First-principles data

ordered Al0.875In0.125Sb0.875As0.125 (Cm, No. 8); DFT-PBEsol; E_form: -0.13 eV atom⁻¹
SnSi5C4Ge2 (P3m1); PBE+D3 (remark: doubtful: it includes the strain energy of another functional's geometry); E_form: 0.33 eV atom⁻¹
AgSb2AlSe5 (P3m1); PET-OMAD-S (machine-learned potential) (remark: doubtful: it includes the strain energy of another functional's geometry); E_form: -0.33 eV atom⁻¹
Si4C3Sn (Pm, No. 6); optB86b-vdW (remark: doubtful: it includes the strain energy of another functional's geometry); E_form: 0.54 eV atom⁻¹
ZrHfTi2N4 (C2/m); DFT-PBE; E_form: -1.81 eV atom⁻¹
tetradymite-type Bi2Se2Te; PET-OMat-S+D3(BJ) (machine-learned potential); E_form: -0.31 eV atom⁻¹ [measured: formation enthalpy = -128 kJ/mol]
Rb2K2OBr2 (Imm2, No. 44); DFT-PBE; E_form: -1.48 eV atom⁻¹
TiNbGe4 (F222); DFT-PBE; E_form: -0.38 eV atom⁻¹
RhCo2Ni (Pmm2, No. 25); DFT (LDA) (remark: doubtful: it includes the strain energy of another functional's geometry); E_form: 0.10 eV atom⁻¹
PtPdSi2 (Pmn2_1, No. 31); DFT-PBE (remark: doubtful: it includes the strain energy of another functional's geometry); E_form: -0.58 eV atom⁻¹
tungstenite (tungsten disulfide) (P6_3/mmc, No. 194); DFT (LDA); E_form: -1.08 eV atom⁻¹ [measured: formation enthalpy = -259.4 kJ/mol (C7, 298.15 K)]
ordered CdSe0.5S0.5 (Cm, No. 8); PBEsol+D3; E_form: -0.63 eV atom⁻¹
Mg2Zn2H5F3 (Cm, No. 8); PET-MAD-S 1.6 (machine-learned potential); E_form: -1.23 eV atom⁻¹
PbSi2C2Sn (Cm, No. 8); DFT-PBE (remark: doubtful: it includes the strain energy of another functional's geometry); E_form: 0.41 eV atom⁻¹
Ca4BiSbO (Cmcm, No. 63); rSCAN (remark: doubtful: it includes the strain energy of another functional's geometry); E_form: -1.78 eV atom⁻¹
Pt3Te4S2 (R3, No. 146); DFT-PBEsol; E_form: -0.37 eV atom⁻¹
CoNiAs2 (Pmma, No. 51); DFT-PBE; E_form: -0.27 eV atom⁻¹
sodium iron arsenide (P4/nmm, No. 129); DFT-PBEsol (remark: doubtful: it includes the strain energy of another functional's geometry); E_form: -0.24 eV atom⁻¹
antimony trisulfide (Pnma, No. 62); MACE-MPA-0+D3(BJ) (machine-learned potential); E_form: -0.39 eV atom⁻¹ [measured: formation enthalpy = -157.7 kJ/mol (298 K)]
Sr2PdO3 (Immm, No. 71); DFT-PBEsol; E_form: -2.14 eV atom⁻¹
ordered InAs0.6Sb0.4 (Cm, No. 8); PET-MAD-S 1.6 (machine-learned potential); E_form: -0.31 eV atom⁻¹
CoMn (R-3m); DFT-PBEsol (remark: doubtful); E_form: 0.04 eV atom⁻¹
Ca2Mg4AsN3 (Cm, No. 8); DFT-PBE; E_form: -0.68 eV atom⁻¹
γ-CuTi-type TiAg; DFT (LDA) (remark: doubtful: it includes the strain energy of another functional's geometry); E_form: -0.04 eV atom⁻¹ [measured: formation enthalpy = -3.199 kJ/mol (powder, direct synthesis calorimetry)]